Experiment gives unstrained AuCu3 (Pm-3m) a band gap of 0 eV (a metal, no gap). Within AM05, L12 AuCu3 (No. 221) (on the lattice of Co3Au) is found to have a calculated E_g of 0.00 eV.

KLaPt2Sb2 (Pmm2) was studied in GGA-PBE, where its lattice parameter along the a axis equals 4.495 Å, its unit cell dimension b equals 4.592 Å, its unit-cell edge length c equals 7.874 Å, its crystal density equals 8.293 g/cm3, its average nearest-neighbor distance ⟨d_NN⟩ equals 2.878 Å and its min. K–1NN distance equals 3.462 Å.

When InP (zinc blende (B3), F-43m) at ambient pressure is measured, the highest zone-centre phonon is 306.9 cm⁻¹ (confocal micro-Raman). WZ InP (at 1 GPa) was studied in Vashishta (force field) (remark: without LO-TO splitting), where its highest optical phonon frequency at Γ equals 363 cm^-1.

IrCuAl2 (Cmme) (-1.2% biaxial strain in the (010) plane) was studied in GGA-PBEsol, where its mean atomic volume equals 13.0 A^3/atom.

BiInNi3 (No. 187) was studied in AM05, where its density of states within about 0.2 eV of the Fermi energy equals 0.675 states/eV per atom.

In the lab, C (Fd-3m) at ambient pressure shows a volume of 5.67 Å³/atom (323 K, diffraction). C (Fd-3m) (at 1.5 GPa) was studied in MACE-MPA-0 (machine-learned potential), where its mean atomic volume equals 5.7 A^3/atom.

Within PET-OMat-S+D3(BJ) (machine-learned potential), ordered Al0.5In0.5N (No. 115) (on the lattice of ScInN2) (remark: without LO-TO splitting) is found to have a highest optical phonon frequency at Γ of 514 cm^-1.

In3PSb2 (Imm2) (+1.5% uniaxial strain along [100]) was studied in revPBE+D3, where its mean atomic volume equals 32.6 A^3/atom.

Within vdW-DF2, O5SiW (No. 107) (at 3 GPa) is found to have a calculated E_g of 1.50 eV.

ordered CoGe0.5Si0.5 (No. 51) was studied in GGA-PBE, where its formation energy equals -0.18 eV atom⁻¹.

Na6O8SnW (No. 3) (-1.2% biaxial strain in the (001) plane) was studied in GGA-PBEsol, where its lattice parameter along the a axis equals 5.385 Å, its unit cell dimension b equals 6.522 Å, its unit-cell edge length c equals 5.799 Å, its crystal density equals 4.911 g/cm3, its average nearest-neighbor distance ⟨d_NN⟩ equals 2.080 Å and its min. O–1NN distance equals 1.845 Å.

Within GGA-PBEsol, Ge2TaZr (No. 47) (on the lattice of ZrTaSi2) is found to have a density of states within about 0.2 eV of the Fermi energy of 0.500 states/eV per atom.